Compound & Symmetry & Method & Result & experiment \\
\hline
In$_{2}$GaAs$_{3}$ & #119 & r2SCAN+rVV10 & lattice thermal conductivity along a at 300 K by the Boltzmann equation in r2SCAN 18.57 W/(m K); lattice thermal conductivity along b at 300 K by the Boltzmann equation in r2SCAN 18.57 W/(m K); lattice thermal conductivity along c at 300 K by the Boltzmann equation in r2SCAN 13.85 W/(m K); free path beyond which half of the heat is carried at 300 K by the Boltzmann equation in r2SCAN 264.8 nm; mean lattice thermal conductivity with one isotope of each element at 300 K by the Boltzmann equation in r2SCAN 17.05 W/(m K); share of the heat-carrying phonons' scattering that is by four-phonon collisions at 300 K by the Boltzmann equation in r2SCAN 16.5 % & - \\
MnTiSe4 & P-3m1 & HSE06 & calculated band gap 0.0 eV & - \\
MgCu$_{2}$ & #227 & r2SCAN & volume 14 Å³/atom & volume 14.42 Å³/atom (diffraction) \\
NiCu$_{7}$ & #166 & r2SCAN & formation energy 0.0 eV/atom & - \\